Sr2ZrReO6 in I4/m
functional: r2SCAN
magnetic moment: 0.00 μB/atom

Cs2GaH4I in P4/nbm
functional: r2SCAN
computed VBM–CBM gap: 4.72 eV

orthorhombic ruthenium diboride
functional: PBE
shear modulus: 171 GPa
E: 428 GPa
expt.: Young's modulus = 366 GPa (polycrystal, nanoindentation)

ZnGa2SnAs4 in I-42m
functional: r2SCAN
heat of formation: -0.35 eV atom⁻¹

RbCuWS4 in I-4
functional: r2SCAN
heat of formation: -0.89 eV atom⁻¹

Y3CI3 in C2/m
functional: r2SCAN
maximum local magnetic moment: 0.13 Bohr magnetons
saturation magnetisation μ_0M_s: 0.05 T
absolute value of the spin polarization at EF: 0.0 %
energy gain of the FM state over the most stable alternative spin configuration: 16 meV per magnetic atom

lithium tetrathioantimonate in I-43m
functional: r2SCAN
heat of formation: -0.84 eV atom⁻¹

CaMn2As2 in P-3m1
functional: PBE
maximum local magnetic moment: 3.48 Bohr magnetons
saturation magnetisation μ_0M_s: 0.00 T
absolute value of the spin polarization at EF: 0.0 %
energy gain of the FM state over the most stable alternative spin configuration: -278.8 meV per magnetic atom

LaAgAl2 in Cmcm
functional: r2SCAN
mass per unit volume: 5.41 g/cm^3
cohesive energy: 3.91 eV atom⁻¹
D(EF): 0.572 per eV per atom

potassium lutetium sulfide in R-3m
functional: r²SCAN+rVV10
volume: 24.4 A^3/atom
expt.: volume = 24.61 Å³/atom (301 K, diffraction)

NaLaYb2O4 in I4/mmm
functional: r²SCAN+rVV10
volume: 14.3 A^3/atom

Cs2S2 in Immm
functional: evGW0 from PBE
minimum vertical QP gap in eigenvalue-only self-consistent GW with fixed W (evGW0): 4.25 eV

tungstic oxide in R3
functional: r²SCAN+rVV10
bulk modulus K: 51 GPa
expt.: WO3 (P21/c): bulk modulus = 27 GPa

Hf3Ru2Si3 in Cmcm
functional: PBE
heat of formation: -0.84 eV atom⁻¹

Gd6FeCuCd in Immm
functional: r2SCAN
maximum local magnetic moment: 7.42 Bohr magnetons
saturation magnetisation μ_0M_s: 2.21 T
absolute value of the spin polarization at EF: 5 %

Sr2CoO3Cl in P2/c
functional: r²SCAN+U
mass per unit volume: 4.80 g/cm^3
signed distance to the hull of all other phases (positive above): -32 meV/atom

RbLiMnO2 in P-4m2
functional: r2SCAN
volume: 16.2 A^3/atom

Na2CoO3 in Cmc21
functional: r²SCAN+rVV10
mass per unit volume: 3.07 g/cm^3
cohesive energy: 4.10 eV atom⁻¹

SrBi2 in P21/m
functional: r²SCAN+rVV10
volume: 33.8 A^3/atom

chalcopyrite lithium gallium ditelluride
functional: HSEsol
heat of formation: -0.73 eV atom⁻¹

Ac2HAsO2 in Imm2
functional: HSE06
computed VBM–CBM gap: 1.49 eV

Na3GdO3 in Pm-3m
functional: HSE06
maximum local magnetic moment: 6.89 Bohr magnetons
saturation magnetisation μ_0M_s: 0.79 T
energy gain of the FM state over the most stable alternative spin configuration: 0.0 meV per magnetic atom

Ca2CoNi2Al in Cmcm
functional: PBE
maximum local magnetic moment: 0.84 Bohr magnetons
saturation magnetisation μ_0M_s: 0.00 T
absolute value of the spin polarization at EF: 0.0 %
energy gain of the FM state over the most stable alternative spin configuration: -11 meV per magnetic atom

Mn2O3 in Fdd2
functional: r²SCAN+U+rVV10
mass per unit volume: 5.25 g/cm^3
expt.: Mn2O3 (α, Ia-3): density = 4.89 g/cm³ (298 K)